Within PW91, Ge substituting for Ga (GeGa) in A15 Mo₃Ga (site fraction 1/8) is found to have a density of states within about 0.4 eV of the Fermi level of 0.459 states/eV per atom. Within LDA, the MgZnO₂(110) surface (P4/mmm) (film thickness 6.3 Å) is found to have an ionization energy of 4.72 eV. Within GGA-PBEsol, K3Au3Sb2 (R-3m) is found to have a calculated widest gap near the Fermi level of 0.905 eV and a calculated gap between filled and empty levels of 0.905 eV. Within GGA-PBE, the Mn₃Al(110) surface (Fm3̄m) (film thickness 8.1 Å) (remark: not the ground state; doubtful: the cells may be in different spin or electronic states, so their differences needn't come from the stated change) is found to have a density of states within about 0.2 eV of the Fermi level of 0.943 states/eV per atom, a spin polarisation near the Fermi level of -8.86 % and a largest spin moment on one atom of 2.938 μB. the GaSnTe₂(110) surface (P4/mmm) (film thickness 9.1 Å) was studied in rev-vdW-DF2, where its density of states within about 0.2 eV of the Fermi level equals 0.406 states/eV per atom. Within GGA-PBEsol, the (11-20) surface of SrMn2As2 (P-3m1) (5.9 Å film) (remark: not the ground state) is found to have a work function of 3.24 eV. Within GGA-PBE, HfTi₃ (Imm2) (remark: doubtful: it includes the strain energy of another functional's geometry) is found to have an energy of mixing from Hf and Ti in the P63/mmc structure of 34.62 meV/atom. Within PBE+U, the TiVO₄(100) surface (P4̄2₁m) (film thickness 6.9 Å) (remark: doubtful) is found to have a density of states within about 0.2 eV of the Fermi level of 0.162 states/eV per atom and a spin polarisation near the Fermi level of 100 %. Within GGA-PBE, the In₂GaAsSb₂(010) surface (Imm2) (film thickness 20.2 Å) (remark: doubtful: the gap is so narrow that the bands may be crossed or inverted) is found to have a calculated smallest direct gap of 0.059 eV. In experiments on GaP (F-43m), the volume is 20.24 Å³/atom (diffraction). 3C-GaP was studied in GGA-PBE, where its volume equals 20.9 Å³/atom. Measurements on Sr (Fm-3m) find a volume of 56.32 Å³/atom (diffraction). hcp Sr (P6₃/mmc) was studied in r²SCAN, where its volume equals 57.0 Å³/atom. Cd₄TeSe₃ (Pm3̄m) was studied in GGA-PBEsol, where its density equals 7.157 g/cm³, its mean distance to the nearest neighbour equals 2.869 Å, its lattice constant a equals 5.738 Å, its mean distance from Te to its 6 nearest neighbours equals 2.869 Å and its mean distance from Se to its 6 nearest neighbours equals 2.869 Å. VZr₂NbO₈ (I4̄) was studied in PBE0+D3(BJ)-ATM, where its largest spin moment on one atom equals 1.517 μB. Within LDA, Cd substituting for Na (CdNa) in NaYS₂ (R3̄m) (x_Cd = 25%) (remark: doubtful) is found to have a net spin moment of the cell of 0.121 μB and a largest spin moment on one atom of 0.031 μB. Within GGA-PBE, Al₂BPAs₂ (I4̄m2) is found to have a lattice constant a of 3.753 Å, a lattice constant c of 16.50 Å, a density of 3.510 g/cm³, a mean distance to the nearest neighbour of 2.277 Å and a mean distance from Al to its 4 nearest neighbours of 2.396 Å. When ScRu (Pm-3m) is measured, a = 3.203 Å (experimental lattice constant quoted from earlier work) and the density is 7.4 g/cm³ (B2). B2 ScRu was studied in GGA-PBE, where its lattice constant a equals 3.211 Å, its density equals 7.324 g/cm³, its mean distance to the nearest neighbour equals 2.781 Å and its shortest distance between two atoms equals 2.781 Å.